Simulation summary

formula  space group  system  theory  remark  result  experiment
Ga2S3  I41md  -  SevenNet-0 (machine-learned potential)  -  shear modulus (Hill average) 14.42 GPa; Young's modulus (Hill average) 36.49 GPa; elastic constant C11 61.26 GPa; elastic constant C12 11.56 GPa; elastic constant C13 11.36 GPa; elastic constant C33 44.64 GPa  -
GeC  P2/m  neutral vacant C site (Va_C) (site 2 of 2), supercell size: 32 atoms  SOGGA  doubtful: the moment doesn't fit the electron count, so bands are partly filled on this k-mesh  net spin moment of the cell 1.037 μB; largest spin moment on one atom 0.233 μB  -
V2O5  P21/c  nanosheet, N = 2 layers  rVV10  doubtful  hole mass (harmonic mean over directions) 5.130 m_e  -
Rb2CuAuCl2Br4  I4/mmm  -  HSE  -  volume 32 Å³/atom  -
Ca2Ag3AlSn4  P-4m2  neutral vacant Ca site (Va_Ca), supercell size: 30 atoms  r2SCAN+rVV10  -  density of states within about 0.4 eV of the Fermi level 0.264 states/eV per atom  -
Y2PdCu3Ga4  C222  -  r²SCAN  -  lattice constant a 5.797 Å; lattice constant b 5.814 Å; lattice constant c 10.17 Å  -
Ga7Te10  R32  substitutional Ag on the Te site (Ag_Te) (site 2 of 5), sublattice concentration 1/20  r2SCAN+D3(BJ)  -  calculated widest gap near the Fermi level 0.776 eV; calculated gap between filled and empty levels 0.000 eV  -
Pd3AuZn  C2/c  -  SevenNet-0 (machine-learned potential)  -  formation energy -0.3 eV/atom  -
thenardite-type Cd2SiO4  -  -  r²SCAN  -  lattice constant a 6.013 Å; lattice constant b 9.815 Å; lattice constant c 11.87 Å  a = 6.011 Å (single crystal, single-crystal X-ray diffraction, on the paper's own axes)
MnAl10Au2  C2/m  large pair separation  HSE  doubtful: it includes the strain energy of another functional's geometry  interaction energy of the pair (negative for attraction) -1.155 eV  -
Ta2Ni2GeSi  Pmc21  substitutional As on the Si site (As_Si), sublattice concentration 1/4  optPBE-vdW  -  density of states within about 0.4 eV of the Fermi level 0.540 states/eV per atom  -
Ta4Al5  I4/mmm  substitutional Sn on the Al site (Sn_Al) (next to 8 Al and 4 Ta), sublattice concentration 1/15  r²SCAN  -  density of states within about 0.4 eV of the Fermi level 0.410 states/eV per atom  -
Hg2Zn4SeTe5  P3m1  neutral O at an interstitial site (O_i), supercell size: 36 atoms, reference: pure elements  GGA-PBEsol  -  formation energy -0.4 eV  -
FeAl6  Cmcm  substitutional Zr on the Al site (Zr_Al) (site 2 of 3), sublattice concentration 1/24  AM05  doubtful: it includes the strain energy of another functional's geometry  substitution energy -0.4 eV  -
RuCoNi2  P-6m2  (11-20) slab, 3.8 Å slab  PBEsol+DMFT  -  largest lasting moment of a d shell in the paramagnet 1.604 μB; largest instantaneous moment of a d shell 1.869 μB; mass enhancement of the quasiparticles 4.296  -
Hf5S7Se3  Cm  nanosheet, 1-layer slab  rVV10  doubtful  mean electron effective mass 0.42 m_e  -
La2Ta2O5Se2  I4/mmm  (101) slab, 8.0 Å slab  r²SCAN  -  electron affinity 4.9 eV  -
Y2GeCl2  R-3m  -  vdW-DF  -  calculated band gap 0.2 eV  -
CoAu2In2  P3m1  -  HISS  -  largest spin moment on one atom 1.992 μB  -
FeCo5Al4  P4/mmm  (110) surface, 6.0 Å film  GGA-PBEsol  -  mean distance to the nearest neighbour 2.397 Å; distance between the film's outermost nuclei 4.240 Å; shortest distance between two atoms 2.338 Å  -
AgCuFe2O4  P-6m2  neutral Cu-on-Fe antisite, 32-atom cell  r²SCAN  doubtful  mean outward shift of the defect site's first shell of neighbours -0.011 Å; largest shift of a host atom 0.022 Å  -
Ti5Ni3  Im-3m  -  MACE-MPA-0 (machine-learned potential)  -  volume 14 Å³/atom  -
Hf3MnN  Cmcm  -  GGA-PBEsol  -  volume 15 Å³/atom  -
WRh3  P63/mmc  substitutional Nb on the Rh site (Nb_Rh), sublattice concentration 1/18  r2SCAN+rVV10  -  density of states within about 0.4 eV of the Fermi level 0.713 states/eV per atom  -
TaNb8  I4/mmm  neutral N at an interstitial site (N_i), 27-site supercell, μ_Ta at the Ta-rich limit  mBEEF  doubtful: it includes the strain energy of another functional's geometry  formation energy -2.7 eV  -
KLi2F3  I4/mmm  (100) slab, 5.6 Å slab  N12-SX  doubtful: it includes the strain energy of another functional's geometry  surface energy 0.5 J/m2  -
HfZrCN  P4mm  neutral Zr antisite on the Hf site (Zr_Hf) (next to 1 C and 5 N), supercell size: 48 atoms  HSEsol  -  density of states within about 0.4 eV of the Fermi level 0.196 states/eV per atom  -
ZrTiZnGa  I-4m2  -  WC  -  density of states within about 0.4 eV of the Fermi level 0.784 states/eV per atom  -
CaRh2Ge2  I4/mmm  -  HSE  -  calculated band gap 0.0 eV  -
YRh2Bi2  Pmmn  neutral Bi self-interstitial (Bi_i), supercell size: 30 atoms  r²SCAN  -  density of states within about 0.4 eV of the Fermi level 0.513 states/eV per atom  -
SiSe2  P21/c  substitutional W on the Si site (W_Si) (site 2 of 2), sublattice concentration 1/8  HISS  -  calculated gap between filled and empty levels 1.601 eV  -
TaGe2  Fmmm  -  DFT-LDA  -  density of states within about 0.4 eV of the Fermi level 0.289 states/eV per atom  -